Calculated properties

compound, symmetry, lab value, functional, volume [Å3/atom]
NbN, I41md, NbN (Fm-3m): volume = 10.52 Å³/atom (diffraction), DFT-LDA, 10.4